DFT results

With r2SCAN+rVV10, we obtain for monoclinic AgHC2O2 (P21/c) a V/N of 10.7 Å³ per atom. When AgHC2O2 (P21/c) is measured, the volume is 11.26 Å³/atom (293 K, diffraction).

Calculations on In24Al7BiP32 (P-43m) with r2SCANh yield a V/N of 24.6 Å³ per atom.

Calculations on hexagonal Ba3MgSb2O9 (P63/mmc) with r2SCAN+rVV10 yield a V/N of 14.2 Å³ per atom. In experiments on it, the volume is 14.21 Å³/atom (diffraction).

Calculations on trigonal CuScS2 (P3m1) with r2SCAN yield a V/N of 18.1 Å³ per atom. When it is measured, the volume is 18.40 Å³/atom (diffraction).

With r2SCAN, we obtain for hexagonal TiMoN2 (P-6m2) a V/N of 9.8 Å³ per atom.

Calculations on BiInSe3 (R3m) with r2SCAN+rVV10 yield a V/N of 27.2 Å³ per atom.

Calculations on tetragonal Cu2CdSiSe4 (I-42m) (ISPIN = 1) with r2SCAN yield a V/N of 22.4 Å³ per atom.

Calculations on hexagonal CaAgGe (P-62m) with r2SCAN yield a V/N of 21.4 Å³ per atom.

With r2SCAN, we obtain for MgHfO3 (R-3) a V/N of 11.4 Å³ per atom.

With r2SCAN, we obtain for V5Pt (C2/m) a V/N of 13.4 Å³ per atom.

With r2SCAN, we obtain for orthorhombic Cu3InO6 (Cmmm) a V/N of 10.4 Å³ per atom.

Calculations on tetragonal Bi7Ga16CrS32 (I4) with r2SCAN yield a V/N of 24.5 Å³ per atom.

With r2SCAN, we obtain for triclinic RuTe8S7O32 (P1) a V/N of 15.6 Å³ per atom.

Calculations on cubic PbLa3I3 (I4132) with r2SCAN+rVV10 yield a V/N of 38.7 Å³ per atom. In the lab, it shows a volume of 37.55 Å³/atom (293 K, diffraction).

Calculations on NbRhGe (Pnma) with r2SCAN yield a V/N of 15.4 Å³ per atom.

With r2SCAN, we obtain for LaCu6 (P21/c) a V/N of 14.9 Å³ per atom. Measurements on it find a volume of 15.26 Å³/atom (diffraction).